Simulation summary

When ordered SnSe0.5Te0.5 (Pmn21) (+2.4% strain along [100], no Poisson relaxation) is calculated with rev-vdW-DF2, the computed band-gap energy is 0.49 eV.
When fluorine (F) (R-3m) (under 4 GPa) is calculated with r2SCAN+D4, the computed band-gap energy is 3.19 eV.
We ran HSE06 hybrid DFT on Cu2SiSeS2 (Cc) and found that its computed band-gap energy is 2.05 eV.
We ran PBEsol+D3(BJ) on AgHg2GaTe4 (I-42m) (-2.25% biaxial (001) strain at constant perpendicular cell length) (remark: doubtful: the gap is so narrow that the bands may be crossed or inverted) and found that its computed band-gap energy is 0.08 eV.
When scandium bismuthide (ScBi) (P213) is calculated with vdW-DF-cx, the computed band-gap energy is 0.00 eV.
When Sc6TeO12 (R-3) (under 12 GPa) is calculated with HSE06 hybrid DFT, the computed band-gap energy is 5.86 eV.
When tetragonal indium monotelluride ((100)-plane biaxial strain: -2.4%) is calculated with HSE06 hybrid DFT, the computed band-gap energy is 0.21 eV. When unstrained InTe (tetragonal TlSe-type, I4/mcm) is measured, the band gap is 0.4 eV (77 K, scanning tunnelling spectroscopy).
When ordered Mg0.4Zn0.6S (Imm2) (-1% strain applied along the [010] axis) is calculated with HSE06 hybrid DFT, the computed band-gap energy is 3.70 eV.
When SnPt4S7Se3 (P3m1) (at 6 GPa) is calculated with GFN1-xTB (tight binding), the computed band-gap energy is 0.00 eV.
We ran HISS on Co2Pd2Ni3 (Cm) and found that its computed band-gap energy is 0.00 eV.
When NbNi2 (P63/mmc) ((0001)-plane biaxial strain: -3%) is calculated with DFT (PBEsol), the computed band-gap energy is 0.00 eV.
When Ta5Ni (P4/mmm) is calculated with PBEsol+DMFT, the computed band-gap energy is 0.00 eV.
We ran SCAN on Ru4LiGaGe2 (P4/mmm) and found that its computed band-gap energy is 0.00 eV.
We ran r2SCAN meta-GGA on CuZn5 (Cmmm) (on the lattice of AgZn5) and found that its computed band-gap energy is 0.00 eV.
We ran HSE06 hybrid DFT on VNb3Mo3Al (R3) and found that its computed band-gap energy is 0.00 eV.
When ordered GaSe0.75S0.25 (P63mc) (-2.4% strain applied along the [1-100] axis) is calculated with r2SCAN+D3(BJ), the computed band-gap energy is 1.48 eV.
We ran r2SCAN+rVV10 on YIr2GeP (I4mm) and found that its computed band-gap energy is 0.00 eV.
We ran HSE06 hybrid DFT on GaBiTe2 (P-1) and found that its computed band-gap energy is 0.00 eV.
We ran BLYP+D3(BJ) on Mg2SnSe4 (I-42m) and found that its computed band-gap energy is 1.13 eV.
When alpha-nitrogen (Pa-3) (Pa-3 symmetry before optimization) is calculated with evGW@r2SCAN, the computed band-gap energy is 15.22 eV. Experimentally, N2 (Pa-3) has an optical gap of 8.5 eV (film, 6 K, VUV absorption).
We ran PBEsol+D3(BJ) on CuInCl4 (C2/m) and found that its computed band-gap energy is 0.60 eV.
When Ti10Mn8FeCo (I4/mmm) is calculated with r2SCAN meta-GGA, the computed band-gap energy is 0.00 eV.
When Zr3TaSe8 (R-3m) is calculated with rVV10+SOC, the computed band-gap energy is 0.00 eV.
When Ti3Rh2Cu2Al (Pmm2) ((001)-plane biaxial strain: +2.4%) is calculated with HSE06 hybrid DFT, the computed band-gap energy is 0.00 eV.